triclinic AlCu4In3Se8 in P1, lead atom occupying an indium lattice site (Pb_In) (site 1 of 3), site fraction 1/6 by HSE -> calculated maximum gap around the Fermi energy 0.893 eV, calculated energy gap between occupied and unoccupied states 0.000 eV [experiment: CuIn0.75Al0.25Se2 (alloy, I-42d): band gap 1.2 eV (film, optical transmission)]
monoclinic alumina in Cm, neutral vacant oxygen site (Va_O) (3-fold site), calculated in a cell of 30 atoms by GGA-PBEsol -> calculated maximum gap around the Fermi energy 3.813 eV, calculated energy gap between occupied and unoccupied states 3.813 eV [experiment: undoped Al2O3 (R-3c): band gap 8.8 eV]
rhombohedral Al3Ga3InN7 in R3m by N12 -> calculated maximum gap around the Fermi energy 1.193 eV, calculated energy gap between occupied and unoccupied states 1.193 eV
tetragonal CuIn2LiSe4 in I-42m, germanium atom occupying an indium lattice site (Ge_In), site fraction 1/8 by r²SCAN -> calculated maximum gap around the Fermi energy 0.247 eV, calculated energy gap between occupied and unoccupied states 0.000 eV [experiment: undoped CuIn2LiSe4 (alloy, I-42d): band gap 1.5 eV]
6H-zinc sulfide, palladium atom occupying a zinc lattice site (Pd_Zn) (site 3 of 3), site fraction 1/18 by r2SCAN+rVV10 (remark: doubtful: the moment doesn't fit the electron count, so bands are partly filled on this k-mesh) -> calculated maximum gap around the Fermi energy 1.539 eV, calculated energy gap between occupied and unoccupied states 0.000 eV [experiment: undoped ZnS (6H, P63mc): band gap 3.84 eV]
tetragonal AsCa4ClS2 in I4/mmm by B3PW91 -> calculated maximum gap around the Fermi energy 2.625 eV, calculated energy gap between occupied and unoccupied states 2.625 eV
MgGeP2 in I-42d, Se substituting for Ge, 25% Se by mBJ (remark: doubtful) -> calculated maximum gap around the Fermi energy 0.522 eV [experiment: undoped MgGeP2 (sphalerite, F-43m): band gap 2.0 eV]
wurtzite-derived magnesium germanium nitride, zinc atom occupying a germanium lattice site (Zn_Ge), site fraction 1/8 by B1WC -> calculated maximum gap around the Fermi energy 2.588 eV, calculated energy gap between occupied and unoccupied states 0.941 eV, net μ_spin per cell 2 μB, largest on-site spin moment 0.376 μB [experiment: MgGeN2 (Pna21): band gap 4.28 eV (film, optical transmittance)]